First-principles data

scandium orthoniobate (Cmc2_1, orthorhombic) by HSE06 -> theoretical band gap 4.6 eV [experimental value: ScNbO4 (monoclinic wolframite-type, P2/c): band gap = 4.8 eV (powder, UV-vis diffuse reflectance)]
KBrF2 (P6_3/mmc, hexagonal) by BLYP (remark: without LO-TO splitting) -> highest zone-center phonon frequency 479 cm⁻¹
W2ZrTa3 (P4/mmm, tetragonal) by HSE12 -> volume 18 Å³ per atom
Zn2CaPBr3 (Pm, monoclinic) by r2SCAN+rVV10 (remark: doubtful) -> hole mass (harmonic mean over directions) 2.119 m_e
Ge2Sn5C (Pmm2) by GFN1-xTB (tight binding) (remark: doubtful: it relaxed to a cell whose proportions differ from the given one's by over 8%) -> volume 25 Å³ per atom
dilithium peroxide (P4_2/mnm, tetragonal), pressure: 12 GPa by r2SCAN+D3(BJ)-ATM -> volume 8 Å³ per atom [experimental value: LiO (P63/mmc) at ambient pressure: volume = 8.37 Å³/atom (diffraction)]
Zn2PbCs2O4 (C2/m, monoclinic) by PBEsol -> mean electronic relative permittivity 4.908, long-wavelength refractive index (mean over directions) 2.216
MnGe4 (Im-3m, cubic) by r²SCAN -> net magnetic moment 0.7 μB per atom
Al2SrC2 (P-3m1, trigonal), under biaxial strain of -0.5% in the (0001) plane by PBEsol -> lowest optical phonon at the zone centre (negative if imaginary) 143.4 cm⁻¹, mean lattice thermal conductivity at 300 K 20.49 W/(m K), lattice thermal conductivity across the c axis at 300 K 24.00 W/(m K), lattice thermal conductivity along the c axis at 300 K 13.47 W/(m K), mean lattice thermal conductivity at 300 K with a single isotope of each element 20.65 W/(m K)
Hf4S5Te3 (Pm), +1.6% uniaxial strain along [100], other dimensions held by HSE06+D3(BJ) -> energy relative to the unstrained cell 2.268 meV/atom, uniaxial stress, positive in tension 1.887 GPa
Zn6PdCa (P4/mmm, tetragonal) by r²SCAN -> volume 18 Å³ per atom
Ta2W3V4 (P-3m1) by AM05 -> formation energy 0.0 eV per atom
Pd4Nb3Ta (I4/mmm, tetragonal) by SevenNet-0 (machine-learned potential) -> bulk modulus 198 GPa
Al4NiLaGe2 (R-3m, rhombohedral), under biaxial strain of +2% in the (0001) plane by HISS+SOC -> theoretical band gap 0.0 eV
LaPtGa3 (Fmm2) by PET-OMAD-S (machine-learned potential) -> volume 20 Å³ per atom
RhPd3 (I4/mmm) by HSE06 -> theoretical band gap 0.0 eV
AuPO4 (I-4) by PBEsol -> elastic constant C33 62.31 GPa, elastic constant C44 30.33 GPa, Poisson's ratio (Hill average) 0.205, longitudinal speed of sound in a polycrystal 4.310 km/s, transverse speed of sound in a polycrystal 2.626 km/s, elastic Debye temperature 371.7 K
Cs2HgGeS4 (C2) by r²SCAN -> lowest optical phonon at the zone centre (negative if imaginary) 37.55 cm⁻¹, mean electronic relative permittivity 4.428, long-wavelength refractive index (mean over directions) 2.104
TiAg2BeS4 (I-42m, tetragonal), ε_[100] = -1%, uniaxial by r²SCAN -> volume 20 Å³ per atom
Mg2Ge2P3As (C2, monoclinic) by r²SCAN -> volume 23 Å³ per atom
HfNi6Sb (P4/mmm) by LDA -> formation energy -0.4 eV per atom
WCd2MgO6 (R3, rhombohedral), lattice fixed to that of MgZn2WO6 by HSE06 -> theoretical smallest direct gap 4.527 eV
SnPbMg2S4 (P2/m, monoclinic) by HSE06 (remark: doubtful) -> mean electron effective mass 0.31 electron masses
M-YTaO4 (C2/c) by PBEsol -> lattice constant a 6.939 Å, lattice constant b 10.90 Å, lattice constant c 5.039 Å, density 7.652 g/cm³, mean distance to the nearest neighbour 1.961 Å, β of the conventional cell 130.5 ° [experimental value: b = 10.931 Å (powder X-ray diffraction, on the paper's own axes); YTaO4 (phase not stated): density = 7.5 g/cm³ (Nb-activated phosphor)]
AlB3P2Sb2 (Cmm2, orthorhombic), pressure: 6 GPa by r²SCAN -> lowest optical phonon at the zone centre (negative if imaginary) 106.2 cm⁻¹
Al2Ga3InN6 (Pmm2, orthorhombic) by PBEsol -> hole mass (harmonic mean over directions) 0.873 m_e, shear modulus (Hill average) 97.83 GPa, Young's modulus (Hill average) 248.8 GPa, Poisson's ratio (Hill average) 0.271, Vickers hardness (empirical estimate) 14.77 GPa
KBiSe2 (R3m) by r2SCAN+D3(BJ)-ATM -> hole mass (harmonic mean over directions) 1.260 m_e
SnInF5 (Immm, orthorhombic) by BEEF-vdW -> volume 22 Å³ per atom
PbHfSr4O8 (P2/m, monoclinic) by r²SCAN -> lowest optical phonon at the zone centre (negative if imaginary) 32.81 cm⁻¹, mean electronic relative permittivity 3.955, long-wavelength refractive index (mean over directions) 1.989
InAuMg2 (P4/mmm, tetragonal) by PET-OMAD-S (machine-learned potential) -> lowest optical phonon at the zone centre (negative if imaginary) 62.34 cm⁻¹
Hf2SrBaO6 (R3, rhombohedral), pressure: 2.5 GPa by HSE06 -> theoretical smallest direct gap 6.173 eV
Ti2Nb2SeS (Imma) by rev-vdW-DF2 (remark: doubtful: it includes the strain energy of another functional's geometry) -> energy of mixing from TiNbSe and TiNbS in the P4/nmm structure 6.524 meV/atom